{"formula": "hcp Rb", "measured": "Rb (Im-3m): volume 87.10 Å³/atom (5 K, diffraction)", "xc": "r2SCAN meta-GGA", "mean atomic volume [Å³ per atom]": 95.5}
{"formula": "BaLaSi2Ge2", "sg": "P-3m1", "case": "in the BaLaAl2Ge2 lattice", "xc": "AM05", "density of states within about 0.2 eV of the Fermi energy [states/eV per atom]": 0.532}
{"formula": "Hg3Zn3Se4Te2", "sg": "Cm", "case": "at 2 GPa", "xc": "r2SCAN meta-GGA", "lowest zone-centre optic mode frequency (negative when imaginary) [cm^-1]": 12.74}
{"formula": "CaNb2Ir2", "sg": "I4/mmm", "xc": "r2SCAN meta-GGA", "density of states within about 0.2 eV of the Fermi energy [states/eV per atom]": 0.493, "Drude plasma energy ħω_p averaged over directions [eV]": 3.683, "in-plane Drude plasma frequency [eV]": 3.557, "c-axis Drude plasma frequency [eV]": 3.923, "orientation-averaged ρλ product [10⁻¹⁶ Ω m²]": 17.12, "basal-plane ρλ [10⁻¹⁶ Ω m²]": 19.92}
{"formula": "KRbH2F4", "sg": "I422", "xc": "r2SCAN meta-GGA", "lowest zone-centre optic mode frequency (negative when imaginary) [cm^-1]": 78.87, "orientationally averaged electronic relative permittivity ε_r,∞": 1.899, "n_∞ (orientational average)": 1.378, "linear birefringence (e-ray index minus o-ray index)": -0.018}
{"formula": "LaAlSe2", "sg": "P21/m", "xc": "DFT (PBEsol)", "remark": "doubtful", "orientationally averaged electronic relative permittivity ε_r,∞": 14.21, "n_∞ (orientational average)": 3.769}
{"formula": "diamond (C)", "case": "-1.2% [111] uniaxial strain", "measured": "unstrained C (diamond, Fd-3m): band gap 5.45 eV", "xc": "HSE12s", "theoretical electronic band gap [eV]": 5.37}
{"formula": "LuCo2Ge2", "sg": "I4/mmm", "case": "+1.5% [001] uniaxial strain", "xc": "HSE06 hybrid DFT", "theoretical electronic band gap [eV]": 0.00}
{"formula": "HfO2", "sg": "Pca21", "case": "(100) biaxial strain, ε_∥ = +2%, ε_⊥ = 0", "xc": "PET-OMAD-S (machine-learned potential)", "strain energy per atom [meV per atom]": 14.00, "avg. in-plane stress (+ = tension) [GPa]": 10.16}
{"formula": "AgAlS2", "sg": "P3m1", "case": "-2.4% equibiaxial strain in (11-20)", "measured": "unstrained AgAlS2 (I-42d): band gap 3.13 eV (single crystal, room-temperature gap)", "xc": "DFT (PBEsol)", "theoretical direct gap E_g,dir [eV]": 1.941}
{"formula": "antiperovskite Co3ZnC", "xc": "MACE-MPA-0 (machine-learned potential)", "mean atomic volume [Å³ per atom]": 10.4}
{"formula": "Cd2Zn5S7", "sg": "R3m", "xc": "HSE06 hybrid DFT", "theoretical direct gap E_g,dir [eV]": 2.582}
{"formula": "Lu3GeS2", "sg": "P-3m1", "xc": "DFT-LDA", "density of states within about 0.2 eV of the Fermi energy [states/eV per atom]": 0.294}
{"formula": "Rb2RuBr6", "sg": "Fm-3m", "xc": "r2SCAN meta-GGA", "mean atomic volume [Å³ per atom]": 31.9}
{"formula": "CaMgPd2Ga2", "sg": "P-3m1", "xc": "PET-OMAD-S (machine-learned potential)", "second-order elastic constant C44 [GPa]": 24.65, "isotropic Poisson ratio (VRH)": 0.319, "polycrystalline longitudinal sound velocity [km/s]": 4.088, "shear sound speed (polycrystalline) [km/s]": 2.107, "θ_D from elastic constants [K]": 264.6}
{"formula": "wurtzite BAs", "case": "+1% equibiaxial strain in (10-10)", "measured": "unstrained BAs (zinc blende, F-43m): smallest direct gap 4.12 eV (300 K, spectroscopic ellipsometry)", "xc": "DD-r2SCANH", "theoretical direct gap E_g,dir [eV]": 2.907}
{"formula": "LiSr2AuO4", "sg": "P4/mmm", "xc": "DFT (PBEsol)", "n_∞ (orientational average)": 2.104}
{"formula": "Ba3SrZn2P2Sb2", "sg": "Pm", "xc": "rev-vdW-DF2", "theoretical electronic band gap [eV]": 0.39}
{"formula": "Sc3Co6CdIn2", "sg": "C2/m", "xc": "HISS+SOC", "theoretical electronic band gap [eV]": 0.00}
{"formula": "HfNb2Mo", "sg": "P4/mmm", "case": "[001], [100] shear strain component = +4.5%", "xc": "r2SCAN meta-GGA", "lowest zone-centre optic mode frequency (negative when imaginary) [cm^-1]": 105.8}
{"formula": "BSi2P", "sg": "I-42d", "xc": "DFT (PBEsol)", "lowest zone-centre optic mode frequency (negative when imaginary) [cm^-1]": 195.2}
{"formula": "SnCSi", "sg": "Imm2", "case": "+1.2% equibiaxial strain in (001)", "xc": "CHGNet 0.3.0 (machine-learned potential)", "remark": "without LO-TO splitting", "maximum zone-center phonon frequency (no LO-TO splitting) [cm^-1]": 607}
{"formula": "tetragonal BaO2", "sg": "I4/mmm", "case": "-4.5% equibiaxial strain in (110)", "measured": "unstrained BaO2 (I4/mmm): volume 16.33 Å³/atom (diffraction)", "xc": "r2SCAN meta-GGA", "mean atomic volume [Å³ per atom]": 15.6}
{"formula": "InMnGaF6", "sg": "P312", "case": "+3% biaxial strain in the (0001) plane, other dimensions held", "xc": "PET-OMat-S (machine-learned potential)", "remark": "without LO-TO splitting", "maximum zone-center phonon frequency (no LO-TO splitting) [cm^-1]": 456}